formula & symmetry & case & theory & result & experiment \\
\hline
H2 O1 Sr1(110) surface & P4/nmm & - & r2SCAN & surface energy 0.50 J m-2 & - \\
Ge1 Ho1 Si1(111) surface & Cmcm & - & r2SCAN & surface energy 0.84 J m-2 & - \\
1T-PtSe2 & P-3m1 & - & vdW-DF-cx & D_calc 9.76 g/cm^3; energy relative to the most stable decomposition products -94 meV/atom; electronic DOS g(E_F) 0.27 per eV per atom & density 9.53 g/cm³ \\
As1 Pt8 Sr2 & Amm2 & - & r2SCAN & D_calc 14.36 g/cm^3; energy relative to the most stable decomposition products -22 meV/atom; E_coh per atom 5.42 eV per atom; electronic DOS g(E_F) 0.46 per eV per atom & - \\
Zn4Se3S & I-42m & - & HSE06 & calculated VBM–CBM gap 2.67 eV & - \\
Ca2MnGaO5 & Ima2 & - & r2SCAN & modulus of elasticity in shear 62 GPa; modulus of elasticity 162 GPa & - \\
akermanite Ca2MgSi2O7 & - & - & r2SCAN & shallow-donor binding energy in the hydrogenic effective-mass approximation 112.1 meV; effective donor Bohr radius a_D 6.7 Å; static dielectric constant for point-charge screening 10.4 & - \\
Ni3 P4 Sc2 & Cmce & - & r2SCAN & bulk elastic modulus 140 GPa & - \\
Ag1 Cs1 O1 & I4/mmm & - & HSE06 & cell volume per atom 27.8 A^3/atom & volume 26.96 Å³/atom (diffraction) \\
Ba2 Hf1 O4 & I4/mmm & neutral O vacancy, O-rich & PBE0 & E_f 6.35 eV & - \\
Mg3Ga3N5 & P-1 & (01-1) surface & r2SCAN & ionization energy 4.51 eV & - \\
Al1 Hf2 Mo1 & P4/mmm & - & r2SCAN & E_f -0.32 eV per atom & - \\